DFT results

crystal; symmetry; system; method; result; expt.
Hg4BeSe2Te3; R3m, #160; -; DFT (PBEsol); formation energy -0.1 eV/atom; -
CsGaCdCl6; P312, #149; -; HSE06 hybrid DFT; formation energy -1.4 eV/atom; -
CeAuGe; P63mc, #186; -0.8% equibiaxial strain in (11-20); DFT (PBEsol); magnetic moment 0.3 μ_B/atom; -
KRbNaHoF6; F-43m, #216; -; r2SCAN meta-GGA; maximum spin magnetic moment on a single atom 3.888 μ_B; -
ordered HgSe0.125Te0.875; Fmm2, #42; -; MACE-MPA-0 (machine-learned potential); K0 37 GPa; -
C10H6B2F4N4; C2/m, #12; -; rVV10; formation energy -0.5 eV/atom; -
VGe2; I4/mmm; -; DFT-LDA; "electronic density of states near the Fermi level (within about 0.2 eV) 0.416 states/eV per atom; average band velocity magnitude at EF 4.904 10⁵ m/s"; -
Ag3AsO4; P-43n, #218; pressurized to 2 GPa; PET-MAD-S 1.6 (machine-learned potential); average volume per atom 14 Å3/atom; Ag3AsO4 (P-43n) at ambient pressure: volume 14.31 Å³/atom (diffraction)